DFT results

At the GGA-PBEsol level, Ta11Cr in Cmmm (+1.6% biaxial strain in the (001) plane) shows a volume per atom of 17.4 Å³/atom.

According to r²SCAN, Ni4SiGe3 in Pm (+3% biaxial strain in the (010) plane) has a volume per atom of 13.1 Å³/atom.

At the MACE-MPA-0 (machine-learned potential) level, Co2PdSi2 in P4/mbm ((100) plane strained biaxially by -1.2%) shows a volume per atom of 11.5 Å³/atom.

At the r²SCAN level, Ca2Cu2ZnO2S2 in I4/mmm ((100) plane strained biaxially by +1.5%) shows a volume per atom of 14.9 Å³/atom.

At the r²SCAN level, NaLiAgF6 in P-31c shows a volume per atom of 12.6 Å³/atom.

At the GGA-PBEsol level, Ca2Zn3S3Te2 in R3m shows a volume per atom of 27.2 Å³/atom.

According to HSE, NdPd2Ge2 in I4/mmm has a volume per atom of 19.3 Å³/atom.

According to WC, Cd2Zn3Te5 in I-4m2 has a volume per atom of 31.2 Å³/atom.

According to HSE, chalcopyrite AgInSe2 ([001] axis strained uniaxially by +2.4%) has a volume per atom of 28.4 Å³/atom. Experimentally, unstrained AgInSe2 (I-42d) has a volume of 27.00 Å³/atom (diffraction).

At the r²SCAN level, Hf3Ta2WN6 in P3m1 (-1.5% uniaxial strain along [11-20]) shows a volume per atom of 10.9 Å³/atom.

According to PET-MAD-S 1.6 (machine-learned potential), Au7Cu in Cmmm (remark: doubtful: it relaxed to a cell whose proportions differ from the given one's by over 8%) has a volume per atom of 17.1 Å³/atom.

At the r²SCAN level, In7N2PAs4 in Imm2 (at 4.5 GPa) shows a volume per atom of 22.5 Å³/atom.

At the PET-OMat-S (machine-learned potential) level, Mo3IrN in Pm-3m shows a volume per atom of 13.6 Å³/atom.

According to r²SCAN, Zr6N6TeS2 in P-31m has a volume per atom of 15.4 Å³/atom.

According to PET-OMAD-S (machine-learned potential), Hf2ZrVMn2Si4 in Cm ([010] axis strained uniaxially by +0.8%) has a volume per atom of 15.0 Å³/atom.

At the r²SCAN level, Ca2HfTiO6 in P4/mcc shows a volume per atom of 12.1 Å³/atom.